Simulation summary

AuPd, thin film exposing the (100) face, ~9 Å thick ({0001} of the parent hexagonal lattice) by HSE06 hybrid DFT -> electron work function 5.29 eV
InSbO3, Ge at the In position in a sheet, 1/6 substitution by r2SCAN meta-GGA -> E_vac − E_CBM 2.76 eV
Zn2SrGe2(100) surface in P4/nmm, No. 129, film thickness 4.3 Å by HSE06 hybrid DFT (remark: doubtful: it includes the strain energy of another functional's geometry) -> E_surf 0.79 J m-2
IrV3Ti2 in R-3m, No. 166 by PET-MAD-S 1.6 (machine-learned potential) -> G_VRH 60.79 GPa, VRH-averaged elastic modulus E 162.4 GPa, C11 223.8 GPa, C12 115.6 GPa, C13 135.0 GPa, C33 276.9 GPa
La3Co3Sb in P63/m, (0001) surface, 4.2 Å film by DFT (PBEsol) -> E_surf 0.96 J m-2
CsIF in I4/mmm, (110) surface, 9.3 Å film by HSE06 hybrid DFT -> E_surf 0.05 J m-2
Y3LaS6(010) surface in P21/m, No. 11, film thickness 6.0 Å by DFT (PBEsol) -> ionization potential 5.74 eV
AgLa6Mg5(010) surface in Cmmm, No. 65, film thickness 16.5 Å by r2SCAN+SOC -> electron work function 3.12 eV
In3BiSe6 in P21/m, No. 11, Sn at the In position (site 2 of 3), 1/12 substitution by DFT (PBEsol) (remark: doubtful) -> net μ_spin per cell 0.272 μ_B, max. atomic spin moment ms 0.046 μ_B
Sc3As2S in Immm, (010) surface, 10.7 Å film by HSE03 (remark: doubtful) -> mean density of states in a window of roughly ±0.2 eV centred on EF 0.223 states/eV per atom
NiCu5 in P-3m1, (10-10) surface, 8.7 Å film by PET-OMat-S (machine-learned potential) -> E_surf 1.75 J m-2
GaY3Se4S2 in P1, No. 1 by r2SCAN meta-GGA -> excess enthalpy over a mechanical mixture of Cmc21 Y3GaS6 and Cmc21 Y3GaSe6 6.099 meV/atom
PdZr2Ge2(100) surface in P4/mbm, No. 127, film thickness 6.6 Å by r2SCAN+D3(BJ)-ATM -> electron work function 3.49 eV
Bi2Sb2SeTe5 in C2/m, Mn substituting for Bi, 1 in 6 by HSE06+D3(BJ) (remark: doubtful: it includes the strain energy of another functional's geometry) -> substitution energy E_sub -0.66 eV
Hf2Nb2S7Te in Cm by r2SCAN+D3(BJ) -> unit-cell parameter a 25.08 Å, lattice parameter b 3.512 Å, cell length c 6.129 Å
InN by r2SCAN meta-GGA -> unit-cell parameter a 3.551 Å, cell length c 5.728 Å [observed: a = 3.545, c = 5.703 Å (wurtzite, 298 K)]
Al6AgCa in P4/mmm, No. 123, neutral Ag antisite on the Ca site, 32-atom host supercell, chemical potentials taken from the elemental phases by r2SCAN+rVV10 -> formation energy 2.98 eV
NbTaLi2O6 in Pmm2, No. 25, neutral O vacancy defect (next to 2 Li, 1 Nb and 1 Ta), 40-atom supercell by r2SCAN meta-GGA -> mean outward relaxation of the nearest neighbours around the defect 0.650 Å, largest host-atom relaxation distance 1.384 Å
RuLaBa2O6 in R-3, No. 148 by OFR2 (remark: not the ground state) -> max. atomic spin moment ms 1.975 μ_B [observed: RuLaBa2O6 (P-1): ordered moment = 1.96 μB (powder, for Ru, neutron diffraction)]
A15 RhNb3, Mn at the Nb position, 1/24 substitution by r2SCAN meta-GGA (remark: doubtful) -> net μ_spin per cell 2.755 μ_B
WSeTe in C2/m, No. 12, freestanding sheet, 4L by vdW-DF -> electron work function 4.78 eV
SbSeO in C2, No. 5, freestanding sheet, 4L by r2SCAN+D3(BJ) -> effective mass of electrons 0.57 m0
CuCNS in P63mc, No. 186, Ni at the Cu position, 1/8 substitution by TASK -> computed maximum gap around the Fermi energy 1.854 eV, computed E_gap (HOMO-LUMO) 0.000 eV [observed: undoped CuCNS (P63mc): band gap = 3.6 eV]
Ga2YLa(110) surface in P4/mmm, No. 123, film thickness 5.1 Å by HSE06 hybrid DFT -> mean density of states in a window of roughly ±0.2 eV centred on EF 0.565 states/eV per atom